{"formula": "KRbS2", "sg": "P-62m", "xc": "r2SCAN+rVV10", "CBM effective mass [m0]": 0.53}
{"formula": "Pb4HgBr8", "sg": "C2/m", "xc": "r2SCAN+rVV10", "E(VB) − E(VB−1) [eV]": 1.08}
{"formula": "Cu3Ga2O18Se6", "sg": "P2_1/c", "xc": "r²SCAN", "volume [Å³/atom]": 13.1, "lab value": "volume = 13.08 Å³/atom (293 K, diffraction)"}
{"formula": "AgMg3Rh2Y3", "sg": "P-62m", "xc": "r²SCAN", "width of the hyperbolic frequency range [eV]": 0.00, "mean interband ε″ (800–2500 nm)": 44}
{"formula": "CsNdO12P4", "sg": "P2_1/c", "xc": "HSE", "remark": "4f levels left out", "calculated direct band gap [eV]": 7.55}
{"formula": "Br8CeNa2Pb", "sg": "P2/m", "xc": "r2SCAN+rVV10", "closest Ce–Br contact distance [Å]": 2.78, "closest Na–Br contact distance [Å]": 2.83, "closest Pb–Br contact distance [Å]": 2.91}
{"formula": "Ba4BiOP", "sg": "I4mm", "xc": "HSE", "calculated direct band gap [eV]": 1.11, "calculated SOC-corrected band gap [eV]": 0.69, "calculated E_g^dir (with SOC) [eV]": 0.69}
{"formula": "Tl2Ce2NpS6", "sg": "C2/m", "xc": "r2SCAN+rVV10", "absolute local spin moment on Ce including SOC [Bohr magnetons]": 0.93, "absolute local spin moment on Np including SOC [Bohr magnetons]": 2.84, "total m_s (with SOC) [μB per formula unit]": 4.85}
{"formula": "Bi2IrY6", "sg": "P-62m", "xc": "r2SCAN+rVV10", "number of 6p electrons per bismuth atom in filled states": 3.8, "barycentre of the filled part of the Bi 6p band referenced to the Fermi energy [eV]": -3.08}
{"formula": "GaMnNd3S7", "sg": "P6_3", "xc": "r²SCAN", "mean net atomic charge of Nd from Bader analysis [e]": 1.99, "mean net atomic charge of Mn from Bader analysis [e]": 1.21, "mean net atomic charge of Ga from Bader analysis [e]": 1.32, "mean net atomic charge of S from Bader analysis [e]": -1.22}
{"formula": "Ge2LaSn", "sg": "P4/mmm", "xc": "r²SCAN", "unscreened free-carrier plasma energy ħω_p [eV]": 7.02, "smallest eigenvalue of the unscreened plasma frequency tensor [eV]": 6.49, "lowest plasmon excitation energy [eV]": 14.53, "localised surface plasmon Q factor (−ε_1/ε_2) for 633 nm light": 0.81, "solar absorptance of an opaque sample [%]": 24, "daylight transmittance of a 10 nm film [%]": 20}
{"formula": "Ti4SnBi", "sg": "C2/m", "xc": "r²SCAN", "number of 3d electrons per titanium atom in filled states": 3.0, "barycentre of the filled part of the Ti 3d band referenced to the Fermi energy [eV]": -1.22, "number of 5s electrons per tin atom in filled states": 1.4, "barycentre of the filled part of the Sn 5s band referenced to the Fermi energy [eV]": -7.97, "number of 5p electrons per tin atom in filled states": 3.1, "barycentre of the filled part of the Sn 5p band referenced to the Fermi energy [eV]": -2.93}
{"formula": "Be8NbW3", "sg": "P3m1", "xc": "r²SCAN", "volume [Å³/atom]": 10.7}
{"formula": "Ga14SnZn", "sg": "P4/mmm", "xc": "r²SCAN", "width of the hyperbolic frequency range [eV]": 0.00, "mean interband ε″ (800–2500 nm)": 67}
{"formula": "HoRhSi", "sg": "Pnma", "xc": "r²SCAN", "ε″ (interband, 0.5 eV)": 35, "ε″ (interband, 0.75 eV)": 33, "ε″ (interband, 1 eV)": 32, "ε″ (interband, 1.25 eV)": 23, "ε″ (interband, 1.5 eV)": 18, "ε″ (interband, 2 eV)": 13}
{"formula": "Ag4BaCaMg2", "sg": "R-3m", "xc": "r²SCAN", "magnitude of C_Q(Ca) [MHz]": 1.45, "highest pure quadrupole resonance frequency of calcium [MHz]": 0.310, "principal EFG component V_zz at the Mg site [×10²¹ V/m²]": 2.27, "Mg quadrupolar asymmetry parameter η_Q": 0.00, "magnitude of C_Q(Mg) [MHz]": 10.9, "highest pure quadrupole resonance frequency of magnesium [MHz]": 3.28}